Computed values

formula, symmetry, theory, volume per atom [Å3/atom], experiment
Sc₂S₃, "C2/m, no. 12", DFT (PBEsol), 20.5, -
HfZrGeSi₃N₈, "Pm, no. 6", PET-MAD-S 1.6 (machine-learned potential), 12.4, -
α-SnO, "P4/nmm, no. 129", PBE+D3(BJ), 17.5, "volume = 18.13 Å³/atom (296 K, diffraction)"
LuThAl₆, "P6̄m2, no. 187", DFT (r2SCAN), 20.0, -